First-principles data

When monoclinic Al₃PSe₂S (space group Cm, monoclinic) is calculated with r2SCAN+rVV10, the ρ is 3.81 g/cc, the atomization energy per atom is 4.11 eV atom⁻¹ and the D(E_F) is 0.029 per eV per atom.
When an antimony vacancy defect (v_{Sb}) in orthorhombic barium zinc antimonide (Ba₂ZnSb₂) (space group Ibam, orthorhombic) is calculated with a hydrogen-like model (on r2SCAN+rVV10's band mass) (remark: a hydrogen-like estimate), the HSE06 donor ionization energy is 0.03 eV.
When C54 titanium digermanide (space group Fddd, orthorhombic) (compare: mixture) is calculated with PBEsol, the volume V from the PBE functional revised for solids (PBEsol) is 15.49 Å^3/atom and the energy of formation ΔE_f (GGA-PBEsol) is -0.519 eV atom⁻¹. Measurements on TiGe2 (Fddd) find a volume of 15.97 Å³/atom (diffraction).
We ran r²SCAN on monoclinic Sr₇ScRh₈Te₈O₄₈ (space group C2, monoclinic) and found that its formation energy from the elements is -1.63 eV atom⁻¹.
When Mg2CdZn2Te5 (space group I-4m2) is calculated with r2SCAN+rVV10, the ρ is 4.91 g/cc, the E_compound − E_competing phases is 15 meV atom⁻¹ and the atomization energy per atom is 2.80 eV atom⁻¹.
We ran r2SCAN+rVV10 on Ca3Al2O6 (space group R-3m) and found that its ρ is 2.99 g/cc, its E_compound − E_competing phases is 109 meV atom⁻¹ and its atomization energy per atom is 6.08 eV atom⁻¹. When Ca3Al2O6 (cubic, Pa-3) is measured, the density is 3 g/cm³ (theoretical).
When orthorhombic TiPd₂Cu intermetallic (space group Pmmn, orthorhombic) is calculated with r²SCAN, the cell volume per atom is 14.1 Å^3/atom.
We ran the study of doping limits (r2SCAN, against HSE06's band edges) on monoclinic sodium metaantimonite (space group C2/c, monoclinic) and found that its p-type Fermi-level pinning energy above the valence-band maximum is 0.85 eV and its depth of the n-type pinning level below the bottom of the conduction band is 0.17 eV.
When AcAlO3 (space group Pm-3m) is calculated with derived from a search for surface states (r2SCAN) (remark: may differ on a face or cut of like energy), the surface-to-bulk band gap ratio (semilocal DFT) is 97 %.
We ran r2SCAN+rVV10 on tetragonal potassium osmium oxide (KOs₂O₆) (space group I4₁22, tetragonal) and found that its shear modulus μ is 80 GPa and its E is 199 GPa.
When orthorhombic zirconium tin sulfide (ZrSn₂S₄) (space group Pbam, orthorhombic) is calculated with r2SCAN+rVV10, the formation energy from the elements is -1.04 eV atom⁻¹.
We ran r²SCAN on triclinic yttrium silicide (Y₂Si₃) (space group P1̄, triclinic) and found that its cell volume per atom is 20.5 Å^3/atom.